r2SCAN+U predicts that triclinic KTi2F6 (space group P-1, #2) has an E_form of -3.45 eV/atom.

r2SCAN predicts that cubic Ba2ThGeO6 (space group Fm-3m, #225) has an E_form of -3.03 eV/atom.

r2SCAN gives orthorhombic SrSi6ON8 (space group Imm2, #44) an E_form of -1.51 eV/atom.

r2SCAN+rVV10 gives tetragonal ThPbBi (space group P4/nmm, #129) an E_form of -0.55 eV/atom.

r2SCAN predicts that rhombohedral RbCrS2 (space group R-3m, #166) has an E_form of -1.22 eV/atom.

r2SCAN gives rhombohedral Pd3Cu4 (space group R-3m, #166) an E_form of 0.06 eV/atom.

r2SCAN gives rhombohedral Cu3Mg2GaO8 (space group R-3m, #166) an E_form of -1.55 eV/atom.

PBE gives GaSe (space group Fm-3m) an E_form of -0.37 eV/atom. In the lab, GaSe (phase not stated) shows a formation enthalpy of -161.2 kJ/mol.

r2SCAN predicts that monoclinic CaBeVN3 (space group Cc, #9) has an E_form of -1.16 eV/atom.

r2SCAN+U gives CoF4 (space group P3) an E_form of -1.66 eV/atom.

r2SCAN predicts that cubic BaNi3As3 (space group Pm-3, #200) has an E_form of -0.59 eV/atom.

r2SCAN gives tetragonal CaGdCoO4 (space group I4mm, #107) an E_form of -2.71 eV/atom.

PBE gives hexagonal Tm3Pd3Ge2Si (space group P-62m, #189) an E_form of -0.97 eV/atom.

r2SCAN+rVV10 predicts that orthorhombic Cs2BeSiO4 (space group Cmc21, #36) has an E_form of -2.66 eV/atom.

r2SCAN predicts that tetragonal SrLu2ZnO5 (space group I4/mcm, #140) has an E_form of -3.11 eV/atom.

r2SCAN predicts that rhombohedral Ca2TiSnO6 (space group R3, #146) has an E_form of -2.92 eV/atom.

r2SCAN+U predicts that triclinic LiMnMo2O8 (space group P1, #1) has an E_form of -2.02 eV/atom.

r2SCAN predicts that orthorhombic CsZnNiF6 (space group Imma, #74) has an E_form of -2.49 eV/atom.

r2SCAN+rVV10 predicts that inverse spinel MgFe2O4 (space group Imma, #74) has an E_form of -2.12 eV/atom. When MgFe2O4 (alloy, Fd-3m) is measured, the formation enthalpy is -1441 kJ/mol (298.15 K, assessed experimental thermochemistry).

r2SCAN predicts that hexagonal DyRh4Pb (space group P63mc, #186) has an E_form of -0.42 eV/atom.

r2SCAN+U gives trigonal LiSrVF6 (space group P-31c, #163) an E_form of -3.56 eV/atom.

r2SCAN predicts that monoclinic AlSbOF4 (space group Cc, #9) has an E_form of -2.99 eV/atom.

r2SCAN+U predicts that monoclinic Ba3CoO4 (space group P21/m, #11) has an E_form of -2.43 eV/atom.

r2SCAN+rVV10 gives cubic Tl3SbSe3 (space group P213, #198) an E_form of -0.42 eV/atom.